Computed values

With DFT-r2SCAN, we obtain for Al2B2CoMn2 (Cmmm, No. 65) a cell volume per atom of 10.1 Å³/atom.

With DFT-r2SCAN, we obtain for Ca4Co2NiC5 (C2/m) a cell volume per atom of 15.4 Å³/atom.

Calculations on CsClO4 (Pnma) with DFT-r2SCAN yield a cell volume per atom of 19.4 Å³/atom. As measured, CsClO4 (F-43m) has a volume of 21.01 Å³/atom (diffraction).

Calculations on Co5Fe2 (C2/m, No. 12) with DFT-r2SCAN yield a cell volume per atom of 11.2 Å³/atom.